First-principles data

Task: estimate the GGA-PBE result for wurtzite AlSb (remark: without LO-TO splitting).
Answer: maximum zone-center phonon frequency (no LO-TO splitting) 311 1/cm
In the lab, AlSb (F-43m) shows a highest zone-centre phonon of 319 cm⁻¹ (infrared reststrahlen reflectivity).

Q: What does SevenNet-0 (machine-learned potential) give for MgScLuO4 [I4mm] (remark: without LO-TO splitting)?
A: The maximum zone-center phonon frequency (no LO-TO splitting) is 862 1/cm.

Q: What does GFN1-xTB (tight binding) give for In4NPAs2 [Pm] (remark: without LO-TO splitting)?
A: The maximum zone-center phonon frequency (no LO-TO splitting) is 397 1/cm.

Task: estimate the r²SCAN+rVV10 result for BAs [P6_3/mmc] ((0001)-plane biaxial strain: +1%, cell clamped out of plane) (remark: without LO-TO splitting).
Answer: maximum zone-center phonon frequency (no LO-TO splitting) 806 1/cm
In the lab, unstrained BAs (zinc blende, F-43m) shows a highest zone-centre phonon of 697.7 cm⁻¹ (single crystal, Raman spectroscopy).

Task: estimate the GGA-PBEsol result for In4TeSeS2 [Pm] (remark: without LO-TO splitting).
Answer: maximum zone-center phonon frequency (no LO-TO splitting) 288 1/cm

Task: estimate the MACE-MPA-0 (machine-learned potential) result for Pb2SeS [P-4m2] (remark: without LO-TO splitting).
Answer: maximum zone-center phonon frequency (no LO-TO splitting) 195 1/cm

Q: What does PET-OMAD-S (machine-learned potential) give for SiGe9 [Cm] (remark: without LO-TO splitting)?
A: The maximum zone-center phonon frequency (no LO-TO splitting) is 375 1/cm.

Q: What does GGA-PBE give for CoHf2 [Fm-3m] (remark: without LO-TO splitting)?
A: The maximum zone-center phonon frequency (no LO-TO splitting) is 200 1/cm.

Q: What does PET-OMAD-S (machine-learned potential) give for rhombohedral KNbO3 (-2.4% strain along [11-20], no Poisson relaxation) (remark: without LO-TO splitting)?
A: The maximum zone-center phonon frequency (no LO-TO splitting) is 563 1/cm.
As measured, unstrained KNbO3 (R3m) has a highest zone-centre phonon of 600 cm⁻¹ (A1(TO) frequency).

Q: What does PET-OMAD-S (machine-learned potential) give for In3Pb [Cmmm] (keeping the In3Ga lattice) (remark: doubtful: it relaxed to a cell whose proportions differ from the given one's by over 8%; without LO-TO splitting)?
A: The maximum zone-center phonon frequency (no LO-TO splitting) is 136 1/cm.

Q: What does PET-MAD-S 1.6 (machine-learned potential) give for Cu5ZnP2BiAs [Amm2] (remark: without LO-TO splitting)?
A: The maximum zone-center phonon frequency (no LO-TO splitting) is 333 1/cm.

Task: estimate the MACE-MPA-0 (machine-learned potential) result for ZrRu2N3 [Immm] (remark: without LO-TO splitting).
Answer: maximum zone-center phonon frequency (no LO-TO splitting) 342 1/cm

Q: What does MACE-MPA-0 (machine-learned potential) give for NbVGa6 [C2/m] (remark: without LO-TO splitting)?
A: The maximum zone-center phonon frequency (no LO-TO splitting) is 212 1/cm.

Q: What does GGA-PBEsol give for BaCdSnH2 [P3m1] (remark: doubtful: differences from other cells or methods may come from unequal k-meshes, smearings or other settings; without LO-TO splitting)?
A: The maximum zone-center phonon frequency (no LO-TO splitting) is 1338 1/cm.

Task: estimate the GGA-PBE result for SiC [P3m1] (remark: without LO-TO splitting).
Answer: maximum zone-center phonon frequency (no LO-TO splitting) 908 1/cm
Experiment gives SiC (3C (zinc blende), F-43m) a highest zone-centre phonon of 797.5 cm⁻¹ (292 K, FTIR reflectance).

Task: estimate the PET-OMat-S (machine-learned potential) result for Ru2CoPdSi8 [R3m] (remark: without LO-TO splitting).
Answer: maximum zone-center phonon frequency (no LO-TO splitting) 359 1/cm

Task: estimate the GGA-PBEsol result for Sc2YAlO6 [P-6m2] (remark: without LO-TO splitting).
Answer: maximum zone-center phonon frequency (no LO-TO splitting) 810 1/cm

Task: estimate the SevenNet-l3i5 (machine-learned potential) result for CdZn3S2Se2 [P3m1] (remark: without LO-TO splitting).
Answer: maximum zone-center phonon frequency (no LO-TO splitting) 297 1/cm

Q: What does GGA-PBE give for Zr2Si [R-3m] (remark: without LO-TO splitting)?
A: The maximum zone-center phonon frequency (no LO-TO splitting) is 370 1/cm.

Q: What does GGA-PBEsol give for AuSbS2 [R3m] (remark: without LO-TO splitting)?
A: The maximum zone-center phonon frequency (no LO-TO splitting) is 331 1/cm.

Task: estimate the CHGNet 0.3.0 (machine-learned potential) result for MgCdW2O8 [P2] (remark: without LO-TO splitting).
Answer: maximum zone-center phonon frequency (no LO-TO splitting) 839 1/cm

Task: estimate the GGA-PBE result for InGaPSb [P3m1] (+1.2% (0001) biaxial strain) (remark: without LO-TO splitting).
Answer: maximum zone-center phonon frequency (no LO-TO splitting) 309 1/cm

Q: What does PET-MAD-S 1.6 (machine-learned potential) give for Si2GeSn [Pmm2] (sheared by +1.5% between the [100] and [001] axes) (remark: without LO-TO splitting)?
A: The maximum zone-center phonon frequency (no LO-TO splitting) is 455 1/cm.

Task: estimate the GGA-PBEsol result for Sc2InGaO6 [R3] (-1.5% uniaxial strain along [1-100]) (remark: without LO-TO splitting).
Answer: maximum zone-center phonon frequency (no LO-TO splitting) 640 1/cm

Q: What does GGA-PBE give for Ga2NP [P3m1] (remark: without LO-TO splitting)?
A: The maximum zone-center phonon frequency (no LO-TO splitting) is 541 1/cm.

Task: estimate the GGA-PBE result for ZrO2 [P42/nmc] (+2% biaxial strain in the (001) plane) (remark: without LO-TO splitting).
Answer: maximum zone-center phonon frequency (no LO-TO splitting) 602 1/cm
As measured, unstrained ZrO2 (tetragonal, P42/nmc) has a highest zone-centre phonon of 648 cm⁻¹ (powder, Raman spectroscopy).

Task: estimate the SevenNet-0 (machine-learned potential) result for SbScAl2O6 [R3] (remark: without LO-TO splitting).
Answer: maximum zone-center phonon frequency (no LO-TO splitting) 721 1/cm

Task: estimate the revTPSS result for rock-salt ScN [Fm-3m] (remark: without LO-TO splitting).
Answer: maximum zone-center phonon frequency (no LO-TO splitting) 327 1/cm
Experiment gives ScN (Fm-3m) a highest zone-centre phonon of 340.7 cm⁻¹ (film, spectroscopic ellipsometry).

Task: estimate the WC result for LiCaSn [P-6m2] (remark: without LO-TO splitting).
Answer: maximum zone-center phonon frequency (no LO-TO splitting) 365 1/cm

Q: What does rev-vdW-DF2 give for SbB2N3 [P63/mcm] (remark: without LO-TO splitting)?
A: The maximum zone-center phonon frequency (no LO-TO splitting) is 1150 1/cm.

Task: estimate the PET-MAD-S 1.6 (machine-learned potential) result for Sc2AgAl [F-43m] (remark: without LO-TO splitting).
Answer: maximum zone-center phonon frequency (no LO-TO splitting) 259 1/cm

Q: What does LAK give for TiSiO4 [F-43m] (remark: without LO-TO splitting)?
A: The maximum zone-center phonon frequency (no LO-TO splitting) is 1098 1/cm.